Computed values

Compound	Symmetry	Case	Theory	Bulk modulus [GPa]	measured
LaNi3In2	P-62m	-	r2SCAN meta-GGA	104	-
Hf2Zn3Al3	Pmmm	-	r2SCAN meta-GGA	116	-
AuRuTe4	P2/m	-	r2SCAN meta-GGA	38	-
Rb2CeO3	C2/m	-	r2SCAN meta-GGA	65	-
Hf8Zr2NiSb5	I422	-	r2SCAN meta-GGA	129	-
ScSbTe3	P21/m	-	r²SCAN+rVV10	29	-
double perovskite Sr2CuIrO6	-	-	r²SCAN+U	141	-
Sr3Ga2N4	Pnna	-	r²SCAN+rVV10	93	-
RuAuBe2	Fm-3m	-	r2SCAN meta-GGA	210	-
Hf2CoP	P2_1/m	-	r2SCAN meta-GGA	174	-
LaOs4Ge6	I-42m	-	r2SCAN meta-GGA	170	-
Ti3BiTe	P2_1/m	-	r2SCAN meta-GGA	61	-
Dy2CuGe2O8	Cm	-	r2SCAN meta-GGA	107	-
RhCu4	I4/m	-	r2SCAN meta-GGA	182	-
Sn2Te3	Pnma	-	r2SCAN meta-GGA	18	-
Nd2Ti2O5Se2	I4/mmm	-	r²SCAN+rVV10	113	-
Nd10Bi3Te3	P-62m	-	r²SCAN+rVV10	63	-
Sm2Co2Cl	R-3m	-	r2SCAN meta-GGA	56	-
Ge2AsTe6	C2/c	-	r²SCAN+rVV10	36	-
ordered Ge0.1875Si0.8125	P1	-	r2SCAN meta-GGA	92	-
NiGa2Te4	P-3m1	-	r²SCAN+rVV10	32	-
Li2NiMnTi2O8	C2/m	-	r²SCAN+U	131	-
rhombohedral MoS2	-	-	r²SCAN+rVV10	58	bulk modulus 49 GPa (3-layer polytype, powder, 300 K, synchrotron X-ray diffraction)
Ru4AlSi3	I4/mmm	-	r2SCAN meta-GGA	269	-
YMg4Pd	Cmcm	-	r²SCAN+rVV10	51	-
Zr6Ni23	Fm-3m	-	r²SCAN+rVV10	196	-
ZrNbTe4	C2/m	-	r2SCAN meta-GGA	21	-
ScSn3	Pm-3m	nonmagnetic calculation	r²SCAN+rVV10	68	-
MgCdSi2P4	I-4	-	r2SCAN meta-GGA	81	-
Cs2SCl6	Fm-3m	-	r²SCAN+rVV10	16	-
CeMgGa3	I-4m2	-	r²SCAN+rVV10	68	-
CdC4HO4N3·2H2O	P21/c	-	r²SCAN+rVV10	29	-